Calculated properties

r2SCAN predicts that wurtzite boron phosphide ((10-10) biaxial strain, ε = +1.5%) has a V/N of 12.0 A^3/atom. When unstrained BP (F-43m) is measured, the volume is 11.77 Å³/atom (diffraction). r2SCAN gives GaIn2Cd3As3S3 (Cm, #8) an electron effective mass m* of 0.06 mₑ. r2SCAN gives GeTiO4 (Cmmm, #65) (constrained to the GeSiO4 lattice) (remark: without LO-TO splitting) a highest optical phonon frequency at Γ of 1028 cm⁻¹. HISS gives TiScS (P4/nmm, #129) an electronic density of states near the Fermi level (within about 0.2 eV) of 0.206 states/eV per atom, a spin polarization near the Fermi level of -39.56 % and a largest local magnetic moment (spin contribution) of 0.778 μB. LDA predicts that Cd3STe2 (P63mc, #186) has a V/N of 30.0 A^3/atom. r2SCAN predicts that Zr2HfN (P63/mmc) has a density ρ of 8.711 g/cc, an average nearest-neighbour interatomic distance of 2.516 angstrom, a lattice constant a of 3.245 angstrom, a cell length c of 15.67 angstrom and an avg. NN distance at the Hf site (12 neighbors) of 3.231 angstrom. DSH+SOC predicts that InGa5N6 (P3m1, #156) has a theoretical lowest direct band-gap energy E_dir of 2.140 eV. PBEsol+SOC predicts that CoTiGe (P-62m, #189) (-3.6% uniaxial strain parallel to [11-20]) has a theoretical electronic band gap of 0.00 eV. PET-OMAD-S (machine-learned potential) gives BiInCdTe (R3m, #160) a V/N of 36.1 A^3/atom. SevenNet-0 (machine-learned potential) gives BiPdBaO6 (P312, #149) a ΔE_f of -1.17 eV per atom. PBEsol predicts that BaAu (P63/mmc) has a lowest zone-center optical phonon frequency (negative if imaginary) of 49.98 cm⁻¹. r2SCAN predicts that InSc2YN4 (I-4m2, #119) ((001) biaxial strain, ε = -1.6%) has a lattice constant a of 4.587 angstrom, a cell length c of 9.401 angstrom, a density ρ of 5.870 g/cc, an average nearest-neighbour interatomic distance of 2.263 angstrom, a minimum first-shell coordination distance d_min of Y of 2.297 angstrom and a maximum distance from Y to its first-shell neighbors of 2.430 angstrom. HSE06 gives BiTeO (I4/mmm, #139) (remark: doubtful: it includes the strain energy of another functional's geometry) a ΔE_f of -0.63 eV per atom. r2SCAN+SOC predicts that Ti5S2Se6Te2 (P3m1, #156) (biaxially strained by +2% in the (0001) plane, cell otherwise fixed) has an electronic density of states near the Fermi level (within about 0.4 eV) of 0.409 states/eV per atom. PBEsol gives BiLiRb2 (Cmcm, #63) ((001) biaxial strain, ε = +1%) an E_strained − E_unstrained of 0.590 meV/atom and an avg. in-plane stress (+ = tension) of 0.232 GPa. r2SCAN predicts that RhMgLiH6 (F-43m, #216) has a lowest zone-center optical phonon frequency (negative if imaginary) of -153.5 cm⁻¹, a mean clamped-ion dielectric constant of 4.497, a long-wavelength refractive index n_∞ averaged over polarisation directions of 2.121 and a n_e − n_o of 0.000. PBEsol predicts that HfPS (P4/nmm, #129) has an elastic modulus C33 of 208.6 GPa, an elastic modulus C44 of 70.19 GPa, a ħω_p (directional average) of 5.185 eV, a free-carrier plasma energy in the ab plane of 6.149 eV, a ħω_p,c of 2.238 eV and a mean ρ_0 × λ over crystal directions of 14.89 10⁻¹⁶ Ω m². r2SCAN predicts that Mo3N (R-3c, #167) (constrained to the Ti3N lattice) has a resistivity ρ at 300 K of 53.2 μΩ·cm. HSE06 gives HfCs2Br2I4 (C2/m, #12) (remark: without LO-TO splitting) a highest optical phonon frequency at Γ of 200 cm⁻¹. HSE06 gives PbMg2GeAs4 (I-4, #82) a V/N of 26.9 A^3/atom. PBEsol predicts that CrTiSi3C5 (P3m1) (+1% biaxial strain in the (0001) plane) has a largest local magnetic moment (spin contribution) of 1.709 μB, an E_strained − E_unstrained of 2.931 meV/atom and an avg. in-plane stress (+ = tension) of 4.236 GPa. HSE06 gives LuZr3In2 (P-3m1) (on the lattice of HfZr3In2) a lowest zone-center optical phonon frequency (negative if imaginary) of 75.52 cm⁻¹. MACE-MPA-0 (machine-learned potential) predicts that Heusler AlPd2Zr (Fm-3m, #225) (remark: without LO-TO splitting) has a highest optical phonon frequency at Γ of 219 cm⁻¹. MACE-MPA-0 (machine-learned potential) predicts that HgZn3Ba4As4 (P1, #1) (constrained to the Ca4Zn3HgAs4 lattice) (remark: without LO-TO splitting) has a highest optical phonon frequency at Γ of 238 cm⁻¹. HSE06 gives Cd3SSe2 (P31m, #157) a ΔE_f of -0.77 eV per atom. PBEsol predicts that Pd (Fm-3m) (+0.8% uniaxial strain along [111]) has a ρ_0λ within the basal plane of 3.929 10⁻¹⁶ Ω m², a c-axis resistivity–mean free path product of 4.300 10⁻¹⁶ Ω m², an E_strained − E_unstrained of 0.574 meV/atom and a σ_uniaxial (tensile > 0) of 1.583 GPa. PBEsol+D3(BJ) predicts that Cd4SnS2Te3 (R3m, #160) has a ΔE_f of -0.28 eV per atom. r2SCAN predicts that Sr2Ge (Fm-3m) has a ΔE_f of -0.64 eV per atom. LDA gives Al2Sr2Si2PN5 (P1, #1) a theoretical electronic band gap of 2.63 eV. HSE06 predicts that InNbTi2 (Fm-3m, #225) has an electronic density of states near the Fermi level (within about 0.2 eV) of 0.691 states/eV per atom and a mean magnitude of the group velocity on the Fermi surface of 4.492 10⁵ m/s. HSE06 predicts that MoHfGe2 (R-3m, #166) has an electronic density of states near the Fermi level (within about 0.2 eV) of 0.380 states/eV per atom and a mean magnitude of the group velocity on the Fermi surface of 3.985 10⁵ m/s. SevenNet-l3i5 (machine-learned potential) predicts that Ga2In2PSb3 (Cm, #8) (at a pressure of 3 GPa) (remark: without LO-TO splitting) has a highest optical phonon frequency at Γ of 346 cm⁻¹.